First-principles data

We ran DFT (LDA) on a sheet of YCI (-1.2% biaxial strain in its plane) and found that its density of states within about 0.2 eV of the Fermi energy is 0.285 states/eV per atom, its ΔE vs. the undeformed cell is 2.869 meV atom⁻¹ and its mean normal membrane stress (tension positive) is -1.245 N/m. Experimentally, Zr (Im-3m) has a volume of 23.72 Å³/atom (diffraction). We ran PET-OMat-S (machine-learned potential) on omega-phase zirconium and found that its average volume per atom is 23 Å³/atom. When AgBSi (P63/mmc) is calculated with SCAN (remark: doubtful: it includes the strain energy of another functional's geometry), the enthalpy of formation is 0.4 eV atom⁻¹. When ordered Hf0.5Zr0.5 (P-6m2) is calculated with DFT-PBE, the density of states within about 0.2 eV of the Fermi energy is 0.906 states/eV per atom and the average Fermi velocity is 3.123 10⁵ m/s. When a sheet of W2SSe3 (+1% biaxial strain in its plane) is calculated with SCAN, the ΔE vs. the undeformed cell is 3.197 meV atom⁻¹ and the mean normal membrane stress (tension positive) is 1.676 N/m. When cubic argentous oxide is calculated with DFT-PBEsol, the lowest zone-centre optic mode frequency (negative when imaginary) is 43.68 cm-1. When ordered Si0.5Ge0.5O2 (I41md) (+2% strain along [001], no Poisson relaxation) is calculated with PET-MAD-S 1.6 (machine-learned potential), the ΔE vs. the undeformed cell is 6.540 meV atom⁻¹ and the axial stress under uniaxial loading (tensile positive) is 12.00 GPa. We ran GFN1-xTB (tight binding) on Al3PAs2 (P3m1) (under biaxial strain of -1.2% in the (0001) plane) and found that its average volume per atom is 21 Å³/atom.